crystal & space group & system & functional & remark & volume [Å³/atom] & experimental value \\
\hline
Fe2PdTe4 & C2/m, No. 12 & - & PBEsol & - & 21 & - \\
Pt3VS3Se5 & P3m1, No. 156 & - & rVV10 & - & 21 & - \\
Ga3PdSr2 & P6_3/mmc, No. 194 & - & PBEsol & - & 21 & - \\
Ru6TiSi5 & Cmmm, No. 65 & +0.5% uniaxial strain along [010] & PBEsol & - & 13 & - \\
HfZrSiGe & Pmmm, No. 47 & - & PBEsol & - & 18 & - \\
HgCdZnSe3 & Imm2 & - & r²SCAN & - & 27 & - \\
AuSi6F5 & Cmcm, No. 63 & - & r²SCAN+D3(BJ) & - & 22 & - \\
Mn7In2O6 & C2/m & - & PBEsol & - & 12 & - \\
WNbGe2Si2 & C2/m, No. 12 & -1.6% biaxial strain in the (001) plane & LDA & - & 14 & - \\
CrFe2Pt & I-4m2 & - & LDA & doubtful & 12 & - \\
Li3N & Pm-3m, No. 221 & - & TM & - & 14 & Li3N (P6/mmm): volume = 11.36 Å³/atom (diffraction) \\
AlPd7 & Fm-3m, No. 225 & - & r²SCAN & - & 15 & - \\
Al4NiAg2 & R-3m, No. 166 & - & LDA & - & 15 & - \\
SnY4SiS2 & I-4m2, No. 119 & - & rev-vdW-DF2 & - & 24 & - \\
L12 Co3Ti & Pm-3m, No. 221 & - & SevenNet-l3i5 (machine-learned potential) & - & 12 & volume = 11.38 Å³/atom (diffraction) \\
monoclinic Co2NiSe4 & - & - & PBEsol & - & 16 & - \\
NbS2 & P6_3/mmc, No. 194 & -1% uniaxial strain along [11-20] & rVV10 & - & 20 & - \\
RuNb11 & Immm, No. 71 & - & GFN1-xTB (tight binding) & - & 18 & - \\
Al5Ni2Ti & P2/m, No. 10 & - & PBEsol & - & 14 & - \\
Mo4W2NbTa2 & C2/m, No. 12 & - & PET-OMAD-S (machine-learned potential) & - & 16 & - \\
PbAl4 & P-3m1, No. 164 & - & r²SCAN-L & - & 20 & - \\
PdAu4FeSb & P4/mmm, No. 123 & - & MACE-MPA-0 (machine-learned potential) & not the ground state & 19 & - \\
In2NiPd6 & C2/m, No. 12 & - & PBEsol & - & 15 & - \\
Mo5Nb4Ta & P4/mmm, No. 123 & - & PET-OMat-S (machine-learned potential) & - & 17 & - \\
ScRb2SbSe4 & P2/m, No. 10 & - & vdW-DF-cx & - & 29 & - \\
CuPdSn2S6 & Cm & - & r²SCAN+rVV10 & - & 23 & - \\
Sn3SSe3Te2 & P3m1 & P3m1 order with 25% unlike pairs & rev-vdW-DF2 & - & 28 & - \\
GaAlAg2S2Te2 & C2, No. 5 & - & PBEsol & - & 25 & - \\
C4F6 & R-3m, No. 166 & at 3 GPa & rVV10 & - & 11 & - \\
MgCdCoAs2O8 & P1 & +0.8% biaxial strain in the (001) plane & MACE-MPA-0 (machine-learned potential) & - & 14 & - \\
VGe2 & P6_222, No. 180 & +2% biaxial strain in the (0001) plane & MS2 & - & 15 & - \\
Fe5Co5PtNi & Imm2 & -0.5% biaxial strain in the (001) plane & PBEsol & - & 11 & - \\